Computed values

When the gas-phase ion-pair formation e⁻ + BH2(SMe) → BH(SMe)⁺ + H⁻ + e⁻ is calculated with PBE0-D3(BJ)//ωB97X-D3(BJ) (remark: not checked against measurements), the thermochemical threshold energy at 0 K is 10.91 eV.

When the reaction O-H* + Hf(OtBu)4 → O-Hf(OtBu)3* + tBuOH (Hf(OtBu)4 = tetrakis(tert-butoxo)hafnium) at a full inhibitor layer of aniline (bound by aniline + OH* → C6H6N* + H2O; 4.2 per nm²) on a-HfO2 with a surface OH coverage of 6.7 per nm² (surface cell area 1.19 nm²) is calculated with ωB97M-V//r²SCAN+rVV10 (remark: not checked against measurements; a surface atom is drawn up, over an unknown barrier; an unconfirmed saddle; crowded by its periodic images; one patch of a glass that a learned potential made), the activation barrier (from the adsorbed state) is 2.37 eV.

We ran r²SCAN+rVV10 on tetragonal P42/nmc Hf0.5Zr0.5O2 with La substituting 6.25% of the cation sites and charge-compensating vacancies on 1.56% of the O sites (epitaxially strained to the (111) plane of the polar phase at 0% biaxial strain, in its own lowest-energy orientation, single Hf15Zr15La2O63 SQS) (remark: not checked against measurements; the tetragonal cell is distorted, and is tetragonal only on average) and found that its mean optical permittivity is 4.87.

When XeF2 adsorption complex on hydroxylated wz-ZnO(10-10) (3.0 terminal OH/nm², 3.0 bridging OH/nm², 3.0 H2O/nm²) (coverage 0.75 per nm², reacted: split into Xe (unbound) and 2 × F (on Zn), 2 Xe-F bonds opened) is calculated with HSE06-D3//r²SCAN+rVV10 (remark: not checked against measurements; other products may be lower), the reactive adsorption energy from the gas (negative if exothermic) is -1.88 eV.

When gaseous CHF2I (name: difluoroiodomethane) is calculated with binary-encounter-Bethe (BEB) theory on Hartree-Fock orbitals with an ωB97M-V threshold (remark: not checked against measurements), the electron-impact ionization rate coefficient (Maxwellian electrons, kT = 2 eV) is 3.3e-16 m³/s, the electron-impact ionization rate coefficient (Maxwellian electrons, kT = 3 eV) is 2.4e-15 m³/s, the electron-impact ionization rate coefficient (Maxwellian electrons, kT = 5 eV) is 1.4e-14 m³/s and the electron-impact ionization rate coefficient (Maxwellian electrons, kT = 10 eV) is 6.3e-14 m³/s.

We ran ωB97M-V/SMD//B3LYP-D4 on the wet-etch step in which HF and H3O⁺ in water jointly break the Ta-O bond of the Ta2O5 cluster model TaO(OH)2-OTaO(OH)2 (route starting with metal binding of the new group, in 1 M pre-associated etchant with 3 extra explicit solvent waters) (remark: this method missed its lab check; includes the metal's uptake of water; the metal may hold too few waters; forms with a further bridge, which can be much lower, were left out) and found that its Gibbs energy of the product complex relative to the separated reactants (25 °C) is -98.3 kJ/mol.

When the gas-phase reaction PH2(NEtMe) → PH2 + NEtMe is calculated with a collision-limit estimate on CCSD(T)//PBE0-D3(BJ) (remark: not checked against measurements), the log10 of an upper bound on the high-pressure rate constant in s⁻¹ (200 °C) is -11.1, the log10 of an upper bound on the high-pressure rate constant in s⁻¹ (300 °C) is -5.9 and the log10 of an upper bound on the high-pressure rate constant in s⁻¹ (400 °C) is -2.2.

We ran r²SCAN ΔSCF on a Hf atom (bonded to 5 O at 1.99 to 2.19 Å and 1 F at 2.02 Å; bonded to the added F; 3.6 Å into the monoclinic HfO2(010) from the electrode's outer plane) at interstitial F (2.6 Å into the monoclinic HfO2(010) from the electrode's outer plane) in a stack of MIM structure with a monoclinic HfO2(010) dielectric, TiN(001) electrodes and 3.7 × 10¹⁴ cm⁻² of excess O (remark: atoms' shifts narrowly missed their lab check; one small model of the interface; includes a wider rearrangement of the stack; the oxide's binding energies are probably too high) and found that its difference of the Hf 4f binding energy from that of gaseous HfF4 (the solid's counted from the Fermi level, and the gas's from the vacuum level) is -8.78 eV.

When the reaction Si-O + H2O → Si-OH + H-O of one molecule with one Si-O bond in Hf2Si2O5N2 (amorphous) (site-averaged over 3 representative bonds) is calculated with PBE0-D3(BJ) on r²SCAN+rVV10 geometries (remark: the same calculation in r2SCAN+rVV10 missed its lab check on reaction energies; a learned potential made the glass; the search is unsure in glasses with a metal; at some sites the attacked bond doesn't fully break), the reaction energy (from the free gas and the empty glass, negative if favourable) is 0.58 eV.

We ran rev-vdW-DF2 on HCl adsorbed on Ni/Si-terminated NiSi(111) precovered with 2.6 Si per nm² (1.16 nm² cell) and found that its net Bader charge on the adsorbate is -0.08 e, its work function change on adsorption is 0.30 eV and its highest harmonic wavenumber of the adsorbate is 2509 cm-1.

When the elementary step Al(N(CH3)2)3F* → Al(N(CH3)2)2F* + N(CH3)2* over the Al-terminated (110) surface of Al3Ta is calculated with optB88-vdW//rev-vdW-DF2 (remark: this method puts whole depositions too far uphill), the reaction energy (each species adsorbed separately) is -0.86 eV.

When the recoil ejection of Cl from the surface of Si0.5Ge0.5(100)-(2×1), with one H on each dimer atom, then modified (added HCl: 1.6 per nm²) (kick along the outward normal to the Cl atom, which has 1 Cl-Si bond to the surface and is outermost, 1.22 nm² cell at 0 K) is calculated with r2SCAN (remark: Bader's method divides the host's own bonds unreliably), the mean Bader charge of the Si bonded to it (before the kick) is 0.94 e.

When slip by 1/3[11-20] on (0001) in HfB2 (P6/mmm) (between atomic planes 1.74 Å apart) is calculated with RPBE on r²SCAN geometries (remark: not checked against measurements), the unstable stacking fault energy (also relaxed sideways) is 2863 mJ/m².

We ran DD-RSH-CAM on interstitial N in 2H-MoS2 (P63/mmc) (remark: a lower state may be missing; this method missed its lab check) and found that its highest stable charge is 0.00 e and its lowest stable charge is -1 e.

When the breaking of the Si-N bond by OH⁻(aq) in SiN_x modeled as the cluster Si(NHSiH3)(NH2)2-NHSiH3 (microsolvated by 3 extra waters, 1 mol/L etchant, associative route) is calculated with r²SCAN-D4/SMD//B3LYP-D4 (remark: this method missed its lab check; the change with temperature is unreliable; ωB97M-V's Si-N barriers are far below those from measured etch rates), the log10 of the Eyring rate per bond in s⁻¹ (80 °C, 1 mol/L of etchant) is 3.0.

When the titanium rhenium silicide TiReSi (P-62m) is calculated with r2SCAN, the lattice constant a is 6.776 Å and the lattice constant c is 3.229 Å. When it is measured, a = 6.787, c = 3.223 Å.

We ran HSE06 ΔSCF on r²SCAN+rVV10 geometries on a C atom (in a molecule with no bond to the surface; bonded to H, C and 2 Co) of intact adsorbed dicobalt hexacarbonyl tert-butylacetylene on a-SiO2 (4.1 Si-CH3/nm²) (adsorbate coverage of 0.69 per nm²) (remark: not checked against measurements; one small patch, and a learned potential made the glass) and found that its core-level C 1s binding-energy shift (relative to C bonded to H, C and 2 Co in gaseous CCTBA) is -1.05 eV.

When a periodic (001) heterostructure of rutile-structured TiO2 and SiO2 (alternating 3 and 1 cation planes, zero stress, space group Amm2, ideal rutile axes with a ≤ b) is calculated with PBEsol (remark: not checked against measurements), the lattice constant a is 4.490 Å, the lattice constant b is 4.490 Å, the lattice constant c is 2.893 Å, the volume per formula unit is 29.16 Å³ and the largest deviation of a cell angle from 90° is 0.3 degrees.

We ran ωB97M-V//ωB97X-D3(BJ) on gaseous PtMe2(cod) (name: (1,5-cyclooctadiene)dimethylplatinum) and found that its change in the cation's energy on relaxing from the neutral's geometry is -0.24 eV.

We ran HSE06 ΔSCF on r²SCAN+rVV10 geometries on a Cl atom (in ClH2Si; bonded to Si, and to Ga of the surface) of reacted SiH2Cl2 (split into ClH2Si (on Ga and N) and Cl (on Ga)) on clean GaN(10-10) slab (adsorbate coverage of 1.01 per nm²) (remark: its lab check passed, but had no case like this; other products may be lower) and found that its core-level Cl 2p3/2 binding energy (from the vacuum level of the adsorbate-free surface, calibrated to one measured line) is 205.08 eV.

When a surface Ru atom (bonded to 9 Ru, and to F of the adsorbate; level with the adsorbate-free surface's top heavy atom; one of 9 alike) beside reacted SF6 (split into F3S (on Ru) and 3 × F (on Ru)) on uncovered (0001) face of ruthenium (adsorbate coverage of 0.99 per nm²) is calculated with r²SCAN ΔSCF on r²SCAN+rVV10 geometries (remark: its lab check passed, but had no case like this; other products may be lower), the core-level Ru 3d5/2 binding energy (from the Fermi level, calibrated to one measured line) is 279.74 eV, the core-level Ru 3d5/2 binding-energy shift (relative to the substrate's own line) is -0.25 eV, the initial-state part of the Ru 3d5/2 shift (relative to the substrate's own line) is -0.18 eV and the final-state (screening) part of the Ru 3d5/2 shift (relative to the substrate's own line) is -0.07 eV.

When the reaction Sc(cyclo[C(CH2)CHCHCHCH])(MeCp)* → Sc(MeCp)* + cyclo[C(CH2)CHCHCHCH]* on Al/Sc-terminated Al3Sc(111) is calculated with RPBE//rev-vdW-DF2 (remark: DFT didn't follow the whole path), the activation barrier from the adsorbed reactant is 0.68 eV.

We ran PBE0-D3(BJ)//ωB97X-D3(BJ) on the dissociation of gaseous Mo(O2CH) into Mo and O2CH (remark: not checked against measurements) and found that its bond dissociation energy at 0 K is 3.51 eV.

We ran HSE06 on r²SCAN geometries on a Zn atom (bonded to 4 O; 3.86 Å from the defect) at an O vacancy (charge +2; the missing O was bonded to 1 In, 1 Ga and 2 Zn; nearest metals Ga at 1.9 Å, In at 2.4 Å, Zn at 2.4 Å, Zn at 2.9 Å and Zn at 3.0 Å) in a-InGaZnO (In:Ga:Zn = 3:1:2) (remark: such values missed their lab check; a learned potential made the glass; includes a lasting rearrangement of the glass; the sign means little, as η is near 1) and found that its quadrupole coupling C_Q of ⁶⁷Zn is -22.2 MHz.